DFT results

ZnSn2F6 in P21/c, No. 14 by r²SCAN → volume 18 Å3/atom
HfCoRuGa in F-43m, No. 216 by r²SCAN → volume 14 Å3/atom
Ba4Ir in I41/amd, No. 141 by r²SCAN → volume 48 Å3/atom
Rh3Sb2As2 in P21/c, No. 14 by r²SCAN → volume 19 Å3/atom
Fr3Pb4F12 in Im-3m, No. 229 by r²SCAN → volume 23 Å3/atom
Ta3WSe8 in Cm, No. 8 by r2SCAN+rVV10 → volume 22 Å3/atom
ordered Rb1.5Li0.5CdH4 in P-3m1, No. 164 by r²SCAN → volume 18 Å3/atom
YAu4Sn in P6/mmm by r²SCAN → volume 21 Å3/atom
CaSnO3 in I4/mcm by r²SCAN → volume 13 Å3/atom [experiment: CaSnO3 (Pm-3m): volume = 10.97 Å³/atom (diffraction)]
VMnB3 in Cmcm by r²SCAN → volume 8 Å3/atom
DyMoO4Cl in C2/m, No. 12 by r²SCAN → volume 17 Å3/atom
La2Fe2O5S2 in C2/m, No. 12 by r²SCAN → volume 17 Å3/atom
CuP2S6 in C2/c, No. 15 by r²SCAN → volume 21 Å3/atom
Y3TiGa12 in P4/mmm, No. 123 by r²SCAN → volume 18 Å3/atom
Tl3MoBr2Cl6 in P-1 by r2SCAN+U+rVV10 → volume 28 Å3/atom
TiWP in P-62m, No. 189 by r²SCAN → volume 14 Å3/atom
RbYHgI6 in P312, No. 149 by r2SCAN+rVV10 → volume 45 Å3/atom
Pd9Sb2Te in P4/mmm, No. 123 by r²SCAN → volume 17 Å3/atom
ordered Ba0.25Sr0.5Ca0.25Cl2 in Pmmm, No. 47 by r2SCAN+rVV10 → volume 28 Å3/atom
Ba3Pt2Sn4 in C2/m, No. 12 by r²SCAN → volume 32 Å3/atom
Hf6MnFe5 in Immm by r²SCAN → volume 15 Å3/atom
Cr2SnTeO8 in Cmmm, No. 65 by r2SCAN+U → volume 11 Å3/atom
Sr3Ni4Sn4 in Immm by r²SCAN → volume 24 Å3/atom
silver selenide in Cmcm, No. 63 by r²SCAN → volume 23 Å3/atom [experiment: Ag2Se (P212121): volume = 19.80 Å³/atom (diffraction)]